Computed values

PBEsol run on (11-20) Cd2MgS3 surface [P3m1], film thickness 4.1 Å finished: calculated direct gap E_g,dir = 2.495 eV
HSE06 run on ZrO2, (100) surface slab, ~9 Å thick, outermost Zr replaced by Hf finished: calculated direct gap E_g,dir = 4.680 eV
PBE0@PBE run on Al4P3As [Cm] finished: calculated direct gap E_g,dir = 3.070 eV
HSE06@PBE run on SnPtS4 [C2/m], two-dimensional (2D) nanosheet, 1 monolayer finished: calculated direct gap E_g,dir = 2.714 eV
r²SCAN run on (11-20) wurtzite InN surface, film thickness 10.7 Å finished: calculated direct gap E_g,dir = 0.577 eV; vs expt.: bulk InN (P63mc): band gap 0.7 eV (photoluminescence)
PBE run on (001) MgTiN2 surface [Pnma], film thickness 3.6 Å finished: calculated direct gap E_g,dir = 2.210 eV
PBE+D3(BJ) run on (010) In2AlP3 surface [Imm2], film thickness 6.1 Å finished: calculated direct gap E_g,dir = 0.938 eV
PBE0@PBE run on WSeS [C2/m] finished: calculated direct gap E_g,dir = 2.527 eV; vs expt.: WSeS (alloy, P63/mmc): optical gap 1.77 eV (1 layer, micro-photoluminescence peak)
PBE0@PBE run on alpha-PtO2 [P6_3mc], two-dimensional (2D) nanosheet, 3L finished: calculated direct gap E_g,dir = 4.273 eV
revPBE+D3(BJ) run on (100) Cd2ZnTe3 surface [I-4m2], film thickness 4.5 Å finished: calculated direct gap E_g,dir = 2.390 eV
HSE06@PBE run on BaSrO2 [P4/mmm], (110) surface, 10.9 Å film finished: calculated direct gap E_g,dir = 3.275 eV
PBE+D3(BJ) run on BiSbSe2Te [R3m], sheet, 2 layers finished: calculated direct gap E_g,dir = 0.593 eV; vs expt.: bulk BiSbSe2Te (tetradymite solid solution, R-3m): band gap 0.3 eV (77 K, scanning tunneling spectroscopy)
PBE run on wurtzite ZnS finished: calculated direct gap E_g,dir = 2.077 eV; vs expt.: band gap 3.91 eV (2H, 2 K, gap at Gamma)
PBE0 run on (11-20) In2CS surface [R3m], film thickness 9.6 Å finished: calculated direct gap E_g,dir = 1.482 eV
r²SCAN+rVV10 run on α-quartz GeO2 finished: calculated direct gap E_g,dir = 3.706 eV; vs expt.: band gap 6.6 eV (hexagonal, quartz type)
r²SCAN run on (100) CsO3Cl surface [Pmn2_1], film thickness 13.1 Å finished: calculated direct gap E_g,dir = 5.785 eV
r²SCAN+rVV10 run on (0001) ScInO3 surface [R-3], film thickness 18.9 Å finished: calculated direct gap E_g,dir = 3.535 eV
rev-vdW-DF2 run on CaSnF2I2 [P4mm], two-dimensional (2D) nanosheet, 1 monolayer finished: calculated direct gap E_g,dir = 2.354 eV
HSE06@PBE run on orthorhombic ZnGeN2 [Pna21], (100) surface, 8.1 Å film finished: calculated direct gap E_g,dir = 2.356 eV; vs expt.: bulk ZnGeN2 (Pna21): band gap 3.3 eV (approximate value)
PBEsol run on β-Ge3N4 [P63/m], (0001) surface, 6.2 Å film finished: calculated direct gap E_g,dir = 0.990 eV
PBEsol run on sellaite (MgF2), (001) slab, film thickness 10.7 Å finished: calculated direct gap E_g,dir = 6.087 eV; vs expt.: bulk MgF2 (P42/mnm): band gap 12.2 eV
PBE0@PBE run on InGaSe2 [P3m1] finished: calculated direct gap E_g,dir = 1.812 eV
HSE06@PBE run on (11-20) Ge2STe surface [R3m], film thickness 4.0 Å finished: calculated direct gap E_g,dir = 1.547 eV
HSE06 run on Ge4H, two-dimensional (2D) nanosheet, Br substituted for the outermost H atoms finished: calculated direct gap E_g,dir = 0.699 eV
LAK run on MoSTe [P-3m1] finished: calculated direct gap E_g,dir = 1.536 eV
PBE+D4 run on (11-20) LuAlO3 surface [R3c], film thickness 5.2 Å finished: calculated direct gap E_g,dir = 3.326 eV
PBE run on (110) zinc-blende BP surface [F-43m], film thickness 11.3 Å finished: calculated direct gap E_g,dir = 1.114 eV; vs expt.: BP (F-43m): smallest direct gap 4.25 eV (film, photo- and electroreflectance)
HSE03 run on 3R-WS2 finished: calculated direct gap E_g,dir = 2.272 eV; vs expt.: smallest direct gap 2.06 eV (3R, 77 K, A exciton transition energy, exciton binding not added)
HSE06@PBE run on (010) CdZnO2 surface [Pmc2_1], film thickness 18.2 Å finished: calculated direct gap E_g,dir = 1.474 eV
GLLB-SC run on WMoS2Se2 [Cm] finished: calculated direct gap E_g,dir = 1.748 eV; vs expt.: WMoS2Se2 (alloy, P63/mmc): optical gap 1.74 eV (nanostructure, UV-Vis absorbance)
HSE06 run on InGaTe2 [Pm], two-dimensional (2D) nanosheet, 2L finished: calculated direct gap E_g,dir = 1.511 eV
PBE0@PBE run on thortveitite-type Cd2As2O7 [C2/m], (110) surface, 11.1 Å film finished: calculated direct gap E_g,dir = 4.577 eV